Crystal; Space group; Case; Method; Calculated smallest direct gap [eV]; observed
TiSeTe; -; sheet; HSE06; 1.109; -
tritin tetranitride; I-43d; -; LDA; 0.211; Sn3N4 (γ, spinel, Fd-3m): band gap = 1.55 eV
CsCl-type caesium bromide; Pm-3m; P = 2 GPa; GW (G0W0 from PBE); 6.833; CsBr (CsCl type, Pm-3m) at ambient pressure: band gap = 7.3 eV (mostly low-temperature values)
Na6SbBi; P-6m2; lattice parameters set to Na6AsBi values; PBE; 0.156; -
ordered Mg0.5Zn0.5O; Pmc2_1; +3% [100] uniaxial strain; GW (G0W0 from PBEsol); 3.837; Mg0.5Zn0.5O (alloy, P63mc): band gap = 4.5 eV (film)
NaInGeS4; P63; -; LDA; 0.949; -
ordered Ga0.75Al0.25P0.5As0.5; Pm; under biaxial strain of +0.8% in the (001) plane; HSE06@PBE; 1.835; -
ZrSnSe4; -; sheet, -0.75% biaxial strain in its plane; HSE06; 1.013; -